First-principles data

compound; space group; system; method; remark; ΔHf [eV atom⁻¹]; expt.
NbPS4; I-4; -; MACE-MPA-0 (machine-learned potential); -; -0.3; -
Co3Fe4Pd; Im-3m; -; DFT-LDA; doubtful: it includes the strain energy of another functional's geometry; 0.2; -
LiAlNi4Se8; F-43m; -; GGA-PBEsol; -; -0.4; -
AlO4Ta; P2_1; -; GGA-PBEsol; -; -2.9; -
O8Si2SnTi; Pm; -; GGA-PBEsol; -; -2.5; -
NbO4Zr; P2_1/m; -; GGA-PBE; doubtful: it includes the strain energy of another functional's geometry; -2.8; -
GeSe2Sn; P4mm; -; rev-vdW-DF2; -; -0.2; -
Ba2FeO6Sn; Cmmm; -; GGA-PBEsol; -; -2.1; -
MoNbTaW5; R3m; -; r2SCAN+rVV10; doubtful: it includes the strain energy of another functional's geometry; -0.1; -
CdPb2SeTe2; I4mm; -; GGA-PBE; -; -0.4; -
MgSb2; I4/mmm; -; LAK; doubtful: it includes the strain energy of another functional's geometry; 0.2; -
wurtzite GaN; P63mc; -; PW91; doubtful: it includes the strain energy of another functional's geometry; -0.4; formation enthalpy = -160 kJ/mol
HfMoSi4Zr2; Pm; -; GGA-PBE; doubtful: it includes the strain energy of another functional's geometry; -0.7; -
Co4ScSi; P-6m2; -; MACE-MPA-0 (machine-learned potential); -; -0.4; -
CGe3Sn4; P-43m; -; GGA-PBEsol; -; 0.4; -
Cu2InScO4; P-3m1; -; GGA-PBE; -; -1.8; -
AgAlGe2O6; R-3; -; GGA-PBEsol; -; -1.7; -
CaSn; Cmcm; -; r²SCAN; -; -0.7; formation enthalpy = -38 kcal/mol (298 K)
ClIn; -; nanosheet; GGA-PBE; -; -0.8; -
Se4SnTi; Cmmm; -; DFT-LDA; -; -0.6; -
Ni3Pd; Fm-3m; -; GGA-PBE; -; 0.1; -
AgInLa6; P-6m2; -; r²SCAN; -; -0.2; -
BiHf2KO6; Pmm2; -; r²SCAN; doubtful: it includes the strain energy of another functional's geometry; -3.0; -
PdNiGeSi; Pm; -; RPBE; doubtful: it includes the strain energy of another functional's geometry; -0.4; -
AlAu2Li4Pb; R3m; -; PET-OMAD-S (machine-learned potential); -; -0.5; -
Na2CdSe2O6; R-3m; -; r²SCAN; -; -1.3; -
LiY2Si2; P4/mbm; -; r²SCAN; -; -0.7; -
orthorhombic PtSi; Pnma; -; r2SCAN+rVV10; -; -0.7; formation enthalpy = -120 kJ/mol (298.15 K)
HgS3Si; -; nanosheet; DFT-LDA; -; -0.2; -
ReS2Se2Ta; -; nanosheet; r²SCAN; -; -0.9; -
AlCo; Imma; -; GGA-PBE; -; -0.3; AlCo (CsCl type, Pm-3m): formation enthalpy = -26.4 kcal/mol
Nb3Ta; Pm-3n; -; MACE-MPA-0 (machine-learned potential); -; 0.0; -